First-principles data

Co-Cu compound CoCu [P6̄m2] by GGA-PBEsol -> mean density of states in a window of roughly ±0.2 eV centred on EF 1.035 states/eV per atom, mean Fermi velocity ⟨vF⟩ 3.120 10⁵ m/s, near-EF spin polarization -67.28 %, maximum spin magnetic moment on a single atom 1.618 μB
potassium hexachloroniobate(V) (KNbCl₆) [F4̄3m] by GLLB-SC -> theoretical minimum vertical band gap 3.709 eV
MgY₂Se₄ (magnesium yttrium selenide) [P6̄m2] by DFT-LDA -> volume per atom 30 Å3/atom
PbF2 [P212121] by TPSS -> theoretical minimum vertical band gap 4.479 eV; vs experiment: PbF2 (CaF2 type, Fm-3m): band gap = 5.0 eV (approximate)
yttrium trichloride (YCl₃), 2D sheet by HSE06@PBE -> ionization potential 9.4 eV
MgCdZnS₃ (magnesium cadmium zinc sulfide) [P3m1] by PBE+D3(BJ) -> electron band mass 0.19 m_0
La7Co2Ag [P4/mbm] by GGA-PBE -> maximum spin magnetic moment on a single atom 0.000 μB
LiGdOS [P4/nmm], +0.5% biaxial strain in the (001) plane by GGA-PBE -> volume per atom 16 Å3/atom
Ba2SnTiO6 [P4/mmm], +1% biaxial strain in the (110) plane, other dimensions held by GGA-PBE -> mean NN distance 2.206 Å, shortest O–neighbor distance in the first coordination shell 1.985 Å, longest center-to-vertex distance in the O coordination polyhedron 2.154 Å
PbSi₅Ge₆ [P3m1], +1% uniaxial strain along [0001] by RPBE -> volume per atom 25 Å3/atom
MnZnS2 [Cm], +0.5% biaxial strain in the (001) plane by r2SCAN+rVV10 -> maximum spin magnetic moment on a single atom 4.095 μB
HfPtPd₂Ge₂ (hafnium platinum palladium germanide) [P2/m] by AM05 -> mean density of states in a window of roughly ±0.4 eV centred on EF 0.562 states/eV per atom
Li2CdSnGe2 [R3m] by r2SCAN meta-GGA (remark: doubtful: it includes the strain energy of another functional's geometry) -> ΔHf -0.2 eV per atom
KAuS₅ (potassium gold sulfide) [Ibam] by PET-OMat-S (machine-learned potential) -> volume per atom 28 Å3/atom; vs experiment: volume = 24.59 Å³/atom (diffraction)
In3AlNSb3 [Pmm2], -1% biaxial strain in the (001) plane by AM05 -> mean density of states in a window of roughly ±0.2 eV centred on EF 0.244 states/eV per atom
ScInAl2N4 [I-4] by GW (G₀W₀@PBE) -> theoretical E_gap 3.6 eV